GGA-PBE run on Li4BrCl3 [Pm-3m] (remark: doubtful) finished: m_h* (harmonic average over directions) = 1.316 m0
GGA-PBEsol run on (111) bcc Fe surface, 7.2 Å film finished: maximum atom-resolved spin moment = 2.762 μB
GGA-PBE run on (11-20) In2NP surface [P3m1, trigonal], 3.9 Å film finished: CBM depth below vacuum = 3.83 eV
GGA-PBEsol run on Ga2In2AsSb3 [Cm, monoclinic] (remark: doubtful) finished: VRH shear modulus G = 25.89 GPa, Hill Young's modulus E_H = 66.19 GPa, Poisson's ratio from the Hill-averaged bulk and shear moduli = 0.278, theoretical Vickers hardness (H_v, empirical model) = 3.910 GPa, isotropic aggregate V_P = 3.872 km s⁻¹, v_t (polycrystal) = 2.147 km s⁻¹
GGA-PBE run on (001) tetragonal scheelite BiVO4 surface, 8.8 Å film finished: E_vac − E_VBM = 7.22 eV
LAK run on (11-20) InGaAsSb surface [R3m, rhombohedral], 8.8 Å film finished: E_vac − E_VBM = 4.97 eV
GGA-PBEsol run on B1 CsCl finished: formation energy per atom = -2.03 eV/atom; vs experimental value: CsCl (Pm-3m): formation enthalpy -442.9 kJ/mol (compiled standard enthalpy)
LDA run on BiSbSe2Te [Cm, monoclinic], Cl atom occupying a Se lattice site (site 1 of 4), 1 in 12 (remark: doubtful: it includes the strain energy of another functional's geometry) finished: substitutional energy = -0.39 eV
GGA-PBEsol run on ordered ZnS0.4Te0.6 [Cm, monoclinic], neutral Zn antisite on the Te site (site 3 of 3), 30-atom cell, from the pure elements finished: defect formation energy = 3.09 eV
GGA-PBE run on Ba2SrSn3O9 [P-3m1, trigonal] (remark: doubtful) finished: m_h* (harmonic average over directions) = 1.001 m0
WC run on TaVH [Cm, monoclinic] finished: electronic density of states near the Fermi level (within about 0.2 eV) = 0.608 states/eV per atom, Fermi velocity averaged over the Fermi surface = 4.575 10⁵ m/s
r²SCAN+rVV10 run on BaCd2P2 [P-3m1, trigonal], Sn atom occupying a P lattice site, 1 in 12 finished: substitutional energy = 1.89 eV
r²SCAN run on (100) ordered Ge0.25Si0.75 surface [Pmn2_1, orthorhombic], 11.6 Å film, hydrogen-capped (remark: doubtful: it includes the strain energy of another functional's geometry) finished: excess energy per unit surface area vs. the bulk and free H2 molecules = 0.200 J m-2
GGA-PBEsol run on β1-NiZn [P4/mmm, tetragonal], Fe atom occupying a Ni lattice site, 25% Fe finished: electronic density of states near the Fermi level (within about 0.4 eV) = 0.709 states/eV per atom, spin polarization ratio near the Fermi energy = -49.65 %, net spin magnetisation per cell = 2.078 μB, maximum atom-resolved spin moment = 2.001 μB
PBEsol+D3(BJ) run on SrCaGe [Pnma], (001) surface, 18.4 Å film finished: CBM depth below vacuum = 1.32 eV
GGA-PBE run on LiC6 [P6/mmm, hexagonal], under -3% of biaxial strain in the (0001) plane finished: electronic density of states near the Fermi level (within about 0.4 eV) = 0.164 states/eV per atom